Simulation summary

crystal  space group  case  theory  remark  result  experimental value
cubic SnGe  No. 216  -  PBEsol  -  cell volume per atom 29 A^3/atom  -
rhombohedral Li₂HfTeO₆  No. 146  -  MACE-MPA-0+D3(BJ) (machine-learned potential)  -  elastic constant C44 111.2 GPa; Poisson's ratio (Voigt–Reuss–Hill average) 0.213; polycrystalline longitudinal sound velocity 6.228 km s⁻¹; transverse elastic wave velocity in the polycrystal 3.761 km s⁻¹; Debye temperature ΘD from the average sound velocity 560.7 K  -
triclinic NaTaOH₃  No. 2  -  r2SCAN  -  calculated energy gap 0.0 eV  -
MoNi3Ge2Si2  Pm  -  TPSS  doubtful: it includes the strain energy of another functional's geometry  E_f -0.2 eV atom⁻¹  -
KScHf2Se6  Amm2  on the lattice of KYHf2Se6  PBEsol  -  average nearest-neighbor distance ⟨dNN⟩ 2.667 angstrom; average of the 5 shortest interatomic distances from the Sc site 2.742 angstrom  -
orthorhombic BaBiO₂Cl  No. 63  same cell size and shape as PbBiO₂Cl  PBEsol  -  average nearest-neighbor distance ⟨dNN⟩ 2.448 angstrom; average of the 4 shortest interatomic distances from the Ba site 2.559 angstrom  -
rhombohedral Ti₄GeSi₃  No. 146  -  MACE-MPA-0 (machine-learned potential)  -  E_f -0.5 eV atom⁻¹  -
trigonal Bi₄Sb₂Te₅Se  No. 156  (0001) biaxial strain, ε = +3%  SevenNet-0+D3(BJ) (machine-learned potential)  -  cell volume per atom 33 A^3/atom  -
Heusler MnCo₂Ge  -  -  PW91  -  net magnetization 1.3 μ_B/atom  saturation moment per atom 1.28 μB
monoclinic magnesium metastannate (MgSnO₃)  No. 12  -  PBEsol  -  density 5.149 g/cc; average nearest-neighbor distance ⟨dNN⟩ 1.964 angstrom; a-axis length 12.69 angstrom; cell length b 3.227 angstrom; c-axis length 6.244 angstrom; conventional-cell β 105.5 °  -
tetragonal zirconium orthosilicate (ZrSiO₄)  No. 115  -  PBE  -  calculated energy gap 2.1 eV  ZrSiO4 (I41/amd): band gap 7.1 eV (estimate from synchrotron-excited luminescence spectra)
beta-tridymite SiO2  P63/mmc  -0.8% uniaxial strain along [0001]  Vashishta (force field)  -  cell volume per atom 17 A^3/atom  unstrained SiO2 (P63/mmc): volume 15.23 Å³/atom (diffraction)
TiSiO4  Cmmm  -  GW (G₀W₀@PBE)  -  calculated energy gap 2.9 eV  -
ThAu2  P6/mmm  at 1.5 GPa  AM05  -  cell volume per atom 22 A^3/atom  ThAu2 (P6/mmm) at ambient pressure: volume 22.25 Å³/atom (diffraction)
rhombohedral LuAP (LuAlO₃)  No. 161  (0001) biaxial strain, ε = -0.8%  PBEsol  -  min. optical phonon freq. at Γ (imag. as negative) 108.2 1/cm; average electronic part of the relative permittivity 4.170; mean long-wavelength refractive index 2.042; birefringence Δn (ne − no) -0.037  unstrained LuAlO3 (Pnma): refractive index 1.94 (298 K, Ce-activated)
rhombohedral WTi₂V₂C₅  No. 160  (0001) biaxial strain, ε = +2.4%  PBEsol  -  calculated energy gap 0.0 eV  -